[HSE] WMoS2Se2 (P-3m1), Nb substituting for W, 1 in 6: calculated energy separation between the highest filled and lowest empty states = 0.000 eV
[GGA-PBEsol] BiInS3 (P21/m), (010) surface, 7.7 Å film: specific surface energy = 0.40 J/m^2
[PET-MAD-S 1.6 (machine-learned potential)] BGaP2 (11-20) (P3m1, no. 156), thickness t = 7.1 Å: specific surface energy = 0.69 J/m^2
[LDA] HfWN2 (P-6m2), O substituting for N, 25% O: DOS within ~0.4 eV of EF = 0.383 states/eV per atom
[r2SCAN+rVV10] Ta2VC3 (C2/c), (010) surface, 9.3 Å film (remark: doubtful: it includes the strain energy of another functional's geometry): specific surface energy = 3.51 J/m^2
[r²SCAN] Ge2MoSi4W2 (100) (Fmm2, no. 42), thickness t = 9.2 Å: DOS within ~0.2 eV of EF = 0.515 states/eV per atom
[r²SCAN] Ge (Ia-3), (110) surface, 9.8 Å film, hydrogen-capped: electron affinity (EA) = 4.34 eV
[GLLB-SC] HfO2 (hafnium oxide) (P4_2/nmc, no. 137), (100) slab, thickness t = 5.4 Å: calculated Eg = 5.57 eV [experiment: bulk HfO2 (phase not stated): band gap 5.9 eV]
[GGA-PBEsol] Ge3N8Si3 (Cc, no. 9), C substitutional on N (site 4 of 8), 1 out of 16: length of lattice vector a = 8.065 Å, unit-cell edge length b = 14.01 Å, lattice parameter c = 5.727 Å, average distance from the dopant site to its 3 nearest neighbors = 1.847 Å, change in average atomic volume = 1.081 %
[GGA-PBE] Co2GeMn (Fm-3m, no. 225), vanadium substitutional on Mn, V doping level: 25%: DOS within ~0.4 eV of EF = 0.468 states/eV per atom, spin polarization around the Fermi energy = 54.48 %, net spin magnetization integrated over the cell = 18 Bohr magnetons, maximum local spin moment = 3.052 Bohr magnetons
[GGA-PBE] AgAlCl4 (silver tetrachloroaluminate) (P-1, no. 2): electron effective mass = 0.40 m_e
[LDA] LuO3Y (R3c, no. 161): formation energy referenced to the R-3c phases of Y2O3 and Lu2O3 = -2.087 meV/atom
[AM05] AsGa2Sb (Pmm2, no. 25): calculated energy separation between the highest filled and lowest empty states = 0.031 eV
[WC] CdSiN2 (R3m), (11-20) surface, 4.7 Å film (remark: doubtful: it includes the strain energy of another functional's geometry): specific surface energy = 1.03 J/m^2
[GGA-PBEsol] GeMoSi (110) (I4mm, no. 107), thickness t = 9.2 Å: work function φ = 4.32 eV
[GGA-PBEsol] CoFe2Mn2 (100) (C2/m, no. 12), thickness t = 17.2 Å: work function φ = 4.14 eV
[GGA-PBEsol] As2Ga3InN2 (Fmm2, no. 42): avg. distance from In to its 2 NNs = 2.271 Å
[HSE06@PBE] Hf2ZrS3Se3 (Cm), sheet, 3 layers: VBM depth below vacuum = 6.16 eV
[GGA-PBEsol] Ga3PAs2 (Imm2): length of lattice vector a = 3.950 Å, unit-cell edge length b = 11.84 Å, lattice parameter c = 5.576 Å, ρ_calc = 4.966 g/cm3, average distance from each atom to its closest neighbor = 2.387 Å, separation of the closest pair of atoms = 2.355 Å
[GGA-PBEsol] H6Hf2Ti3Zr (Pm, no. 6): DOS within ~0.4 eV of EF = 0.599 states/eV per atom
[GGA-PBE] KCl, (110) film, about 9 Å thick, with Cs for the outermost K: electron affinity (EA) = 0.99 eV
[HSE06+D3(BJ)] AsI3 (P-31m), sheet, 2 layers: VBM depth below vacuum = 6.61 eV
[r²SCAN] O10Ta3V (Pm, no. 6), N substitutional on O (site 6 of 10), N doping level: 10% (remark: doubtful): maximum local spin moment = 0.643 Bohr magnetons
[r2SCAN+rVV10] N3Sc2Y (P4/mmm, no. 123), neutral vacancy on the Y sublattice, 48-atom cell, chemical potentials of the pure elements (remark: doubtful: it includes the strain energy of another functional's geometry): formation enthalpy = 9.42 eV
[PET-OMat-S (machine-learned potential)] B11 TiAg (P4/nmm): volume = 17.5 Å^3/atom [experiment: TiAg (P4/mmm): volume 17.17 Å³/atom (diffraction)]
[MS2] GaLi (Fd-3m, no. 227), neutral vacancy on the Li sublattice, in the lithium-rich limit, using a cell of 32 atoms (remark: doubtful): formation enthalpy = -0.01 eV
[PET-MAD-S 1.6 (machine-learned potential)] AgTh2 (101) (I4/mcm, no. 140), thickness t = 6.8 Å: specific surface energy = 1.29 J/m^2
[GGA-PBEsol] Ni4ZnZr (F-43m, no. 216), Ti substitutional on Zr, 1 out of 4: DOS within ~0.4 eV of EF = 0.712 states/eV per atom
[GGA-PBEsol] AuCd, (11-20) film, roughly 8 Å in thickness, outermost Cd sites occupied by Tl: average distance from each atom to its closest neighbor = 2.819 Å, thickness between the outermost atoms = 7.227 Å, nearest-neighbor distance between a substituted site and the rest of the film = 2.932 Å
[GGA-PBEsol] MgO3Zn2 (P3m1, no. 156), neutral vacancy on the Mg sublattice (site 2 of 2), 36 atoms/cell: mean outward NN displacement Δr around the defect = 0.221 Å, maximum host-atom displacement = 0.252 Å
[PBE0] Al4AsP3 (P-43m) (remark: doubtful: it includes the strain energy of another functional's geometry): formation energy referenced to the F-43m phases of AlAs and AlP = 6.619 meV/atom
[vdW-DF-cx] β-germanium nitride, Al substitutional on Ge, 1 out of 12 (remark: doubtful: it includes the strain energy of another functional's geometry): substitutional energy = -1.60 eV